Computed values

DFT (PBEsol) gives Ca2AgAu3Ge2S8 (#3) a formation energy of -0.7 eV/atom.
DFT (PBEsol) predicts that M-YTaO4 has a formation energy of -3.4 eV/atom. In experiments on it, the formation enthalpy is -2067 kJ/mol (powder, 298 K, oxide melt solution calorimetry).
r2SCAN meta-GGA predicts that Y3NpSb4 (#221) has a formation energy of -1.3 eV/atom.
BEEF-vdW predicts that SrPdCuGe2 (#119) (remark: doubtful: it includes the strain energy of another functional's geometry) has a formation energy of -0.5 eV/atom.
TM predicts that W2O3Br4 (#12) (remark: doubtful: it includes the strain energy of another functional's geometry) has a formation energy of -1.3 eV/atom.
MACE-MPA-0 (machine-learned potential) predicts that Zr2NiPt (#26) has a formation energy of -0.7 eV/atom.
r2SCAN meta-GGA predicts that ordered Sn0.125Si0.875C (#25) has a formation energy of -0.2 eV/atom.
HSE06 hybrid DFT gives LiTl2TiCl6 (P-3m1) a formation energy of -1.6 eV/atom.
DFT (PBEsol) predicts that Zr4Ag3 (I4/mmm) has a formation energy of -0.1 eV/atom.
DFT (PBEsol) predicts that Li2RuSnO6 (#34) has a formation energy of -1.5 eV/atom.
r2SCAN meta-GGA gives ordered YCu4Al1.5Ga0.5 (#115) a formation energy of -0.4 eV/atom.
r²SCAN+D3(BJ) predicts that ScPdAuAg (#119) has a formation energy of -0.6 eV/atom.
PET-MAD-S 1.6 (machine-learned potential) predicts that CaIn2SnBi2 (#26) (remark: doubtful: it relaxed to a cell whose proportions differ from the given one's by over 8%) has a formation energy of -0.2 eV/atom.
HSE06 hybrid DFT gives ordered Ba0.75Ca0.25O (#221) (remark: doubtful: two programs disagree under PBEsol) a formation energy of -2.6 eV/atom.
r2SCAN meta-GGA predicts that Nb2W4Mo3 (#164) has a formation energy of 0.0 eV/atom.
rVV10 gives a sheet of InGaS2Se (Cmc21) (1 layer) a formation energy of -0.6 eV/atom.
MACE-MPA-0+D3(BJ) (machine-learned potential) gives NaLiBeGeSe4 (I-4) a formation energy of -0.8 eV/atom.
vdW-DF2 predicts that La3Pt4Ge2 (#12) (remark: doubtful: it includes the strain energy of another functional's geometry) has a formation energy of -1.0 eV/atom.
HSE06+D3(BJ) predicts that Ta2CrS5Se (#8) (remark: doubtful: it includes the strain energy of another functional's geometry) has a formation energy of -1.1 eV/atom.
optB86b-vdW predicts that ordered RuPdSb0.75As0.25 (#215) has a formation energy of 0.0 eV/atom.
MACE-MPA-0 (machine-learned potential) gives Zn2SiO4 (P-3m1) a formation energy of -2.0 eV/atom. Measurements on Zn2SiO4 (R-3) find a formation enthalpy of -1636.7 kJ/mol, or -2.4233 eV/atom (298 K).
SCAN+rVV10 predicts that Pb3SnSe4 (#123) (remark: doubtful: it includes the strain energy of another functional's geometry) has a formation energy of -0.5 eV/atom.
vdW-DF-C09 gives ZrSn3O8 (#71) (remark: doubtful: it includes the strain energy of another functional's geometry) a formation energy of -2.2 eV/atom.
DFT (PBEsol) gives MgIrO4 (P21/c) a formation energy of -1.4 eV/atom.
DFT (PBEsol) gives KRbSnI6 (Pc) a formation energy of -1.1 eV/atom.
PET-MAD-S 1.6 (machine-learned potential) gives NbW5CN5 (Pm) a formation energy of -0.4 eV/atom.
r2SCAN meta-GGA gives Ga2S2Te (#109) a formation energy of -0.7 eV/atom.
rVV10 gives a sheet of Nb2WS4Se2 (Cm) (1 layer) a formation energy of -0.8 eV/atom.
WC gives BaSrAu6Ga4 (P6/mmm) (remark: doubtful: it includes the strain energy of another functional's geometry) a formation energy of -0.5 eV/atom.
r2SCAN meta-GGA predicts that Sn4Bi2P (#166) has a formation energy of 0.1 eV/atom.
r²SCAN+SOC predicts that Cs3BAs2 (#15) (remark: doubtful: it includes the strain energy of another functional's geometry) has a formation energy of -0.6 eV/atom.
r²SCAN+rVV10 predicts that TiSTe (#10) (remark: doubtful: it includes the strain energy of another functional's geometry) has a formation energy of -1.2 eV/atom.